Simulation summary

PBEsol gives B2NP (P3m1) (+1% [1-100] uniaxial strain) (remark: without LO-TO splitting) a maximum zone-center phonon frequency (no LO-TO splitting) of 973 cm-1.

PBE predicts that w-aluminum nitride (+0.75% biaxial strain parallel to (0001)) (remark: without LO-TO splitting) has a maximum zone-center phonon frequency (no LO-TO splitting) of 702 cm-1. Experiment gives AlN (F-43m) a highest zone-centre phonon of 646 cm⁻¹ (film, infrared spectroscopic ellipsometry).

MACE-MPA-0+D3(BJ) (machine-learned potential) predicts that hexagonal cadmium selenide (+1.5% [11-20] uniaxial strain) (remark: without LO-TO splitting) has a maximum zone-center phonon frequency (no LO-TO splitting) of 174 cm-1.

MACE-MPA-0 (machine-learned potential) gives SnHfO3 (Pm-3m) (remark: without LO-TO splitting) a maximum zone-center phonon frequency (no LO-TO splitting) of 552 cm-1.

rigid-ion Morse (force field) gives SrSc2TiO6 (P4/mmm) (remark: without LO-TO splitting) a maximum zone-center phonon frequency (no LO-TO splitting) of 925 cm-1.

PET-OMAD-S (machine-learned potential) gives TaVN2 (Pmm2) (remark: without LO-TO splitting) a maximum zone-center phonon frequency (no LO-TO splitting) of 626 cm-1.

PET-OMAD-S (machine-learned potential) gives lonsdaleite silicon (remark: without LO-TO splitting) a maximum zone-center phonon frequency (no LO-TO splitting) of 500 cm-1. Experiment gives Si (P63/mmc) a highest zone-centre phonon of 516 cm⁻¹ (4-layer polytype, powder, Raman at room temperature).

PBEsol gives LiPdGa2 (Fm-3m) (remark: without LO-TO splitting) a maximum zone-center phonon frequency (no LO-TO splitting) of 365 cm-1.

PET-OMat-S (machine-learned potential) gives RhAuPb4 (I422) (remark: without LO-TO splitting) a maximum zone-center phonon frequency (no LO-TO splitting) of 131 cm-1.

MACE-MPA-0 (machine-learned potential) gives ZrPd3Si2Ge2 (Pm) (remark: without LO-TO splitting) a maximum zone-center phonon frequency (no LO-TO splitting) of 276 cm-1.

PBEsol gives α-nickel(II) sulfide (ε_biax = +2.4% in the (11-20) plane, all other strains zero) (remark: without LO-TO splitting) a maximum zone-center phonon frequency (no LO-TO splitting) of 263 cm-1. As measured, unstrained NiS (R3m) has a highest zone-centre phonon of 370 cm⁻¹ (Raman).

PBE predicts that CsCl-type ScRu (+1.5% biaxial strain parallel to (001)) (remark: without LO-TO splitting) has a maximum zone-center phonon frequency (no LO-TO splitting) of 203 cm-1.

vdW-DF2 gives ordered CdSe0.5Te0.5 (R3m) (-1.5% biaxial strain parallel to (0001)) (remark: without LO-TO splitting) a maximum zone-center phonon frequency (no LO-TO splitting) of 160 cm-1.

PBE gives TlAlTi2S6 (Pmm2) (remark: doubtful: it relaxed to a cell whose proportions differ from the given one's by over 8%; without LO-TO splitting) a maximum zone-center phonon frequency (no LO-TO splitting) of 554 cm-1.

PBEsol gives NbO (niobium monoxide) (Pm-3m) (+2% biaxial strain parallel to (001)) (remark: without LO-TO splitting) a maximum zone-center phonon frequency (no LO-TO splitting) of 517 cm-1.

r2SCAN gives NaBeSb (P6_3/mmc) (-1.6% biaxial strain parallel to (0001)) (remark: without LO-TO splitting) a maximum zone-center phonon frequency (no LO-TO splitting) of 569 cm-1.

PBE predicts that NiCuAl (F-43m) (cell parameters taken from PtCuAl) (remark: without LO-TO splitting) has a maximum zone-center phonon frequency (no LO-TO splitting) of 210 cm-1.

PET-MAD-S 1.6 (machine-learned potential) predicts that zinc-blende Si0.5Ge0.5 (+1.2% biaxial strain parallel to (110)) (remark: without LO-TO splitting) has a maximum zone-center phonon frequency (no LO-TO splitting) of 407 cm-1. Experiment gives Si0.5Ge0.5 (diamond-type random alloy, Fd-3m) a highest zone-centre phonon of 490 cm⁻¹ (film, 300 K, Raman scattering).

PBE predicts that rock-salt ZrN (Fm-3m) (remark: without LO-TO splitting) has a maximum zone-center phonon frequency (no LO-TO splitting) of 478 cm-1.

PET-OMat-S (machine-learned potential) gives Cr3TaCN3 (P3m1) (remark: without LO-TO splitting) a maximum zone-center phonon frequency (no LO-TO splitting) of 703 cm-1.

r2SCAN predicts that Cd3HgZnS5 (Cm) (remark: without LO-TO splitting) has a maximum zone-center phonon frequency (no LO-TO splitting) of 308 cm-1.

PET-OMat-S (machine-learned potential) predicts that La2GaAlO6 (P4/mmm) (remark: without LO-TO splitting) has a maximum zone-center phonon frequency (no LO-TO splitting) of 665 cm-1.

SevenNet-0 (machine-learned potential) predicts that Pb2ZrTiO6 (Amm2) (remark: without LO-TO splitting) has a maximum zone-center phonon frequency (no LO-TO splitting) of 679 cm-1.

r2SCAN+rVV10 predicts that ordered MoSe0.5Te1.5 (P3m1) (remark: without LO-TO splitting) has a maximum zone-center phonon frequency (no LO-TO splitting) of 318 cm-1.